Se8 Sn3 Ti1 in C2/m, #12 (+2% biaxial strain in the (100) plane) was studied in SCAN, where its DOS near E_F (about ±0.4 eV) equals 0.187 states/eV per atom.

ordered Sc0.5Al0.5N in P3m1, #156 (-3% biaxial strain in the (0001) plane) was studied in PBE, where its ΔE vs. the undeformed cell equals 18.28 meV/atom and its half-trace of the in-plane stress tensor (compression negative) equals -8.115 GPa.

Al1 B1 Ti3 in Pm-3m, #221 was studied in MS2, where its DOS near E_F (about ±0.2 eV) equals 0.570 states/eV per atom.

Cd8Se7Te in C2/m was studied in r²SCAN, where its V/N equals 23.8 Å^3/atom.

grattarolaite (Fe3PO7) in R3m was studied in PBE (remark: not the ground state; doubtful), where its calculated VBM–CBM gap equals 0.31 eV.

C1 N3 Nb4 in Pm-3m, #221 was studied in PBEsol, where its DOS near E_F (about ±0.2 eV) equals 0.466 states/eV per atom.

Within LDA, As1 Ga1 In2 P2 in P3m1, #156 is found to have a density ρ of 5.048 g/cm³, an average nearest-neighbour interatomic distance of 2.446 angstrom, an a of 4.073 angstrom, a length of lattice vector c of 9.986 angstrom and an In-site bond length averaged over the 4 nearest neighbours of 2.523 angstrom.

Within LDA, Cd1 S1 Se1 Zn1 in P3m1, #156 (-1.5% biaxial strain in the (11-20) plane) is found to have a V/N of 22.5 Å^3/atom.

Within r²SCAN, Fe1 Si1 in Fm-3m, #225 (remark: not the ground state) is found to have a DOS near E_F (about ±0.2 eV) of 0.970 states/eV per atom, a mean Fermi velocity ⟨v_F⟩ of 5.117 10⁵ m/s, a spin polarisation near the Fermi level of -52.30 % and a maximum local spin moment of 2.590 μB.

Within PBEsol, C5 Ti1 W3 Zr1 in R3m, #160 (+1.2% biaxial strain in the (0001) plane) is found to have a strain component in the direction normal to (0001) of -1.033 %.

Within r²SCAN, CuZr in Cmcm is found to have a V/N of 17.4 Å^3/atom.

In experiments on Bi1 Mn1 (low-temperature phase, P63/mmc), the saturation moment per atom is 1.98 μB. Within PBE, Bi1 Mn1 in P6_3/mmc, #194 (spins alternating (10-10) planes) is found to have a net magnetization of 0.00 μB/atom.

When K1 N1 O3 (R3m) is measured, the volume is 15.04 Å³/atom (123 K, diffraction). Within PET-MAD-S 1.6+D3(BJ) (machine-learned potential), K1 N1 O3 in Pmmn, #59 (started as P21/m) is found to have a V/N of 13.3 Å^3/atom.

K1 P2 Pt2 Y1 in Pmm2, #25 was studied in PBE, where its density ρ equals 7.691 g/cm³, its average nearest-neighbour interatomic distance equals 2.611 angstrom, its a equals 4.084 angstrom, its lattice constant b equals 4.305 angstrom, its length of lattice vector c equals 7.125 angstrom and its P-site bond distance averaged over the first neighbor shell equals 2.338 angstrom.

Ge1 Hf2 Li4 O10 Si1 in P-4m2, #115 was studied in PBE, where its heat of formation equals -2.64 eV/atom.

C4 Ta2 Ti1 V1 in C2/m, #12 (+2.4% uniaxial strain along [010]) was studied in optB86b-vdW, where its calculated VBM–CBM gap equals 0.00 eV.

Within PBEsol+U, rutile HfO2 in P42/mnm is found to have a directional harmonic mean hole mass ⟨1/m_h*⟩⁻¹ of 1.957 mₑ.

HfWO5 in I4mm (at 20 GPa) was studied in PBEsol, where its V/N equals 13.7 Å^3/atom.

Ga4TeSe3 in P3m1 was studied in PBE+D3(BJ), where its B_0 equals 31 GPa.

ordered Sn0.5Ge0.5O2 in Pmn2_1, #31 (-2.4% biaxial strain in the (001) plane) was studied in PET-OMat-S (machine-learned potential), where its ΔE vs. the undeformed cell equals 12.50 meV/atom and its half-trace of the in-plane stress tensor (compression negative) equals -7.527 GPa.

Hg1 S6 Zn5 in P3m1, #156 was studied in LAK, where its directional harmonic mean hole mass ⟨1/m_h*⟩⁻¹ equals 0.668 mₑ.

Ni1 Ru3 in Immm, #71 (at 4.5 GPa) was studied in PBEsol, where its V/N equals 12.6 Å^3/atom.

O2 Pb1 S1 V1 in P4/mmm, #123 was studied in r²SCAN, where its net magnetization equals 0.21 μB/atom.

Within r²SCAN, K1 La1 O6 Ru2 in Imm2, #44 is found to have a calculated VBM–CBM gap of 0.00 eV.